{"formula": "In7P6Sb", "sg": "P1", "case": "Se substituting for P (site 4 of 6), 1 in 12", "xc": "r2SCAN", "computed largest Eg near the Fermi energy [eV]": 0.311, "computed HOMO-LUMO energy gap ΔEHL [eV]": 0.000}
{"formula": "Al6N5P", "sg": "R3", "xc": "HSE06", "a-axis lattice constant [Å]": 5.590, "unit-cell parameter c [Å]": 15.56, "crystallographic density Dx [g/cm³]": 3.111, "⟨dNN⟩ [Å]": 1.934, "mean Al–neighbor distance (3 nearest neighbors) [Å]": 1.920}
{"formula": "BaSrRhO3", "sg": "C2/m", "xc": "PBEsol", "V/N [Å³/atom]": 15.7}
{"formula": "NiAuAgIn₂", "sg": "#156", "xc": "HSE06", "computed band gap [eV]": 0.00}
{"formula": "MgCd₂Se₃", "sg": "#5", "xc": "PBEsol", "remark": "doubtful: a label or description may not fit the structure that was computed", "energy of mixing ΔE_mix (reference states: CdSe and MgSe, both in space group P3121) [meV atom⁻¹]": 42.45}
{"formula": "half-Heusler TiNiGe", "sg": "F-43m", "case": "(110) surface, 11.9 Å film", "xc": "OFR2", "remark": "doubtful: it includes the strain energy of another functional's geometry", "surface formation energy [J/m²]": 2.39}
{"formula": "Ga₅AlAs₂Sb₄", "sg": "#25", "xc": "r2SCAN", "computed largest Eg near the Fermi energy [eV]": 0.591, "computed HOMO-LUMO energy gap ΔEHL [eV]": 0.591}
{"formula": "NiPO₄", "sg": "#109", "xc": "r2SCAN", "V/N [Å³/atom]": 8.5}
{"formula": "ZrCoGe", "sg": "P4/nmm", "case": "(100) surface, 5.7 Å film", "xc": "r2SCAN", "WF [eV]": 3.73}
{"formula": "La₃NbO₇", "sg": "#20", "experiment": "La3NbO7 (Pnma): Poisson's ratio = 0.267 (polycrystal, 97.3% dense, ultrasonic pulse-echo)", "xc": "PBEsol", "GH [GPa]": 62.44, "modulus of elasticity (Hill average) [GPa]": 157.7, "νH": 0.263}
{"formula": "Mg₅CuZn₄", "sg": "#123", "case": "V_Cu⁰, 40-atom cell, chemical potentials of the pure elements", "xc": "r2SCAN", "E_f [eV]": 0.41}
{"formula": "CuInO₃ (11-20) surface", "sg": "#160", "case": "10.2 Å thick film", "xc": "r2SCAN+D4", "remark": "doubtful: the cells may differ in a second way, such as a distortion that only some of them made, so their differences needn't come from the stated change", "E_vac − E_CBM [eV]": 5.72}